First-principles data

crystal, symmetry, system, functional, remark, result, experimental value
Sc5InN6, P-3m1, -, PBEsol, doubtful, static dielectric constant 52.5, -
ZrPtSi, Pnma, "(010) surface, 7.8 Å film", MACE-MPA-0 (machine-learned potential), -, surface energy γ 2.11 J/m², -
Al3GaO6, R3, -, PBEsol, -, volume per atom 8.8 Å^3/atom, -
Cd2HgZn2S5, R3m, "(11-20) slab, 6.0 Å film", r2SCAN+rVV10, -, theoretical VBM–CBM gap 2.21 eV, -
MnB2MoO6, R-3, -, PBEsol, -, maximum atom-resolved spin moment 4.339 μ_B, -
Ruddlesden-Popper barium orthoplumbate, -, -, r2SCAN+D3(BJ), -, volume per atom 17.6 Å^3/atom, volume = 17.44 Å³/atom (diffraction)
MgCd2Zn2HgO6, Cm, -, PBEsol, -, ΔHf -1.28 eV per atom, -
InSb3SeS2Te3, -, 2D sheet, PBE, doubtful, E_vac − E_VBM 5.45 eV, -